| compound | space group | system | functional | remark | result | experiment |
|---|---|---|---|---|---|---|
| AgAl3As2S2 | No. 26 | - | r²SCAN | - | total magnetic moment per atom 0.00 μB/atom | - |
| Cu2ReCl6 | No. 148 | - | HSE | - | calculated smallest direct gap 2.20 eV; calculated energy gap including spin-orbit interaction 2.03 eV | - |
| Ca3Zr4O4 | No. 164 | - | r²SCAN | - | rigidity modulus 65 GPa; elastic modulus 165 GPa | - |
| BaHfN2 | No. 33 | - | r²SCAN | - | calculated E_gap 2.49 eV | BaHfN2 (P4/nmm): band gap = 2.17 eV (polycrystal, optical absorption edge) |
| Ba8As3Te3 | No. 146 | - | r²SCAN | - | density 5.30 g/cc; formation energy with respect to competing phases 32 meV/atom; cohesive energy Ec 3.89 eV per atom; total DOS at the Fermi energy 0.68 per eV per atom | - |
| Sc2Co3Si5 | C2/c | - | r²SCAN | - | volume per atom 13.6 A^3/atom | - |
| MgZn3S4 | P-43m | (100) surface | r2SCAN+rVV10 | - | specific surface energy 0.89 J/m² | - |
| Al13O20 | C2/m | interstitial He | r²SCAN | - | single-atom helium binding energy in the host -1.14 eV; excess volume of the cell with one added He atom over the pristine cell 6.6 Å3 | - |
| TlCuO2 | No. 166 | - | r²SCAN | - | rigidity modulus 21 GPa; elastic modulus 60 GPa | - |
| ZrNbCAs | No. 187 | - | r²SCAN | - | density 7.36 g/cc; formation energy with respect to competing phases 31 meV/atom; cohesive energy Ec 6.61 eV per atom; total DOS at the Fermi energy 0.21 per eV per atom | - |
| AgCr2F7 | No. 74 | - | r²SCAN | - | maximum local magnetic moment 2.38 Bohr magnetons; volume magnetization μ0M 0.00 T; ferromagnetic stabilization energy relative to the lowest competing magnetic order -11 meV per magnetic atom | - |
| Y3Tl2C2 | No. 166 | - | r²SCAN | - | volume per atom 22.1 A^3/atom | - |
| Ca3Nb4O14 | R-3m | - | r²SCAN | - | rigidity modulus 85 GPa; elastic modulus 208 GPa | - |
| Sr16AuZr7O32 | No. 2 | - | GGA-PBEsol | the magnetic order is undecided | maximum local magnetic moment 0.29 Bohr magnetons; volume magnetization μ0M 0.01 T; ferromagnetic stabilization energy relative to the lowest competing magnetic order 0.0 meV per magnetic atom | - |
| skutterudite cobalt triarsenide | - | - | r²SCAN | - | volume per atom 17.2 A^3/atom | volume = 17.26 Å³/atom (diffraction) |
| CuGaSiTe4 | No. 82 | - | r2SCAN+rVV10 | - | total magnetic moment per atom 0.00 μB/atom | - |